Computed values

Compound	Space group	System	Theory	Remark	Atomic volume [A^3/atom]	experiment
B6PSb5	P3m1	-	DFT (LDA)	-	17	-
ZrSe2	Pca21	-	DFT-PBEsol	-	22	-
2H-SiC	-	-	DFT-PBE	-	11	volume = 10.34 Å³/atom (diffraction)
Cd4Hg2SeS5	P3m1	+1.5% biaxial strain in the (11-20) plane	DFT-PBE	-	28	-
MnP-type PdSi	Pnma	-	DFT-PBE	-	15	volume = 14.65 Å³/atom (diffraction)
Pd5Hf	F-43m	-	MACE-MPA-0 (machine-learned potential)	-	17	-
Al2In4P3As3	Pmm2	-	PBE+D3	-	25	-
Ga3Al2P2Sb3	Cm	-	WC	-	25	-
3R-ScAgO2	-	-	DFT-PBE	-	14	-
Ba2HfRuO6	P4/mmm	+0.8% biaxial strain in the (001) plane	DFT (r2SCAN)	not the ground state	14	-
Sn3TeSSe4	Cm	-	PET-OMat-S (machine-learned potential)	doubtful: it relaxed to a cell whose proportions differ from the given one's by over 8%	30	-
H2PbAlO2F3	P-1	-2.4% biaxial strain parallel to (001)	CHGNet 0.3.0 (machine-learned potential)	-	11	unstrained H2PbAlO2F3 (P-1): volume = 11.03 Å³/atom (diffraction)